crystal & symmetry & case & experiment & theory & remark & result \\
\hline
Ga5Al3Se5S3 & P3m1 & +0.75% uniaxial strain along [1-100] & - & HSE06+D3 & - & a 3.702 Å; lattice constant c 32.59 Å; calculated density 3.970 g cm⁻³; mean nearest-neighbor separation 2.403 Å; min. Ga–1NN distance 2.358 Å; longest Ga bond length in the first coordination shell 2.495 Å \\
monoclinic GaCd₂AgS₄ & Pm & - & GaCd2AgS4 (Pmn21): volume 23.30 Å³/atom (293 K, diffraction) & DFT-LDA & - & V/N 22.4 Å³/atom \\
trigonal SbS & P-3m1 & - & - & r2SCAN+D3(BJ) & - & V/N 25.6 Å³/atom \\
monoclinic Sn₄CdZnO₆ & Pm & - & - & hybrid DFT (HSE06) & - & theoretical direct band gap 1.948 eV \\
monoclinic Rh₆Ru₂Cr & C2/m & - & - & DFT-LDA & - & density of states N(E) averaged over approximately E_F ± 0.2 eV 1.125 states/eV per atom \\
trigonal In₂CuCo₃ & P3m1 & - & - & optB88-vdW & - & net magnetization 0.71 μB/atom \\
tetragonal Al₅N₃Sb₂ & I4/mmm & - & - & hybrid DFT (HSE06) & doubtful: it includes the strain energy of another functional's geometry & ΔE_f -0.40 eV per atom \\
Sc4As2Se3 & C2/m & +3% uniaxial strain along [010] & - & hybrid DFT (HSE06) & - & theoretical VBM–CBM gap 0.91 eV \\
rhombohedral HfPbS₃ & R3c & - & - & DFT (PBEsol) & - & direction-averaged hole mass m_h (harmonic mean) 0.606 m_e \\
BeFeSi & I4mm & - & - & DFT (PBEsol) & doubtful: the gap is so narrow that the bands may be inverted & conduction-band effective mass 1.34 m_e \\
rhombohedral BiOsBa₂O₆ & R-3 & - & - & MACE-MPA-0 (machine-learned potential) & doubtful: the cell is unstable against strain in DFT & bulk modulus K 130 GPa \\
hexagonal Al₂Ag₃Sr & P6/mmm & -3% uniaxial strain along [0001] & - & hybrid DFT (HSE06) & - & V/N 20.8 Å³/atom \\
μ-Mo₆Fe₇ & - & - & - & mBEEF & - & density of states N(E) averaged over approximately E_F ± 0.4 eV 0.915 states/eV per atom; spin polarization around the Fermi energy -8.81 %; largest atomic spin magnetic moment 2.209 μB \\
orthorhombic CuSc₃O & Cmcm & - & - & WC & - & density of states N(E) averaged over approximately E_F ± 0.2 eV 0.873 states/eV per atom \\
cubic CdCu₄Ti & F-43m & on the lattice of ZrCu4Cd & - & DFT (r2SCAN) & - & density of states N(E) averaged over approximately E_F ± 0.2 eV 0.367 states/eV per atom; G_H 55.58 GPa; polycrystalline Young's modulus (Hill) 142.5 GPa; elastic stiffness constant C11 171.4 GPa; elastic stiffness constant C12 77.41 GPa; elastic stiffness constant C44 62.16 GPa \\
trigonal Nb₂C & P-3m1 & - & - & PBEsol+DMFT & - & long-time d-shell moment in the paramagnet (maximum over sites) 0.077 μB; largest instantaneous d-shell magnetic moment 1.682 μB; quasiparticle mass renormalisation 1.077 \\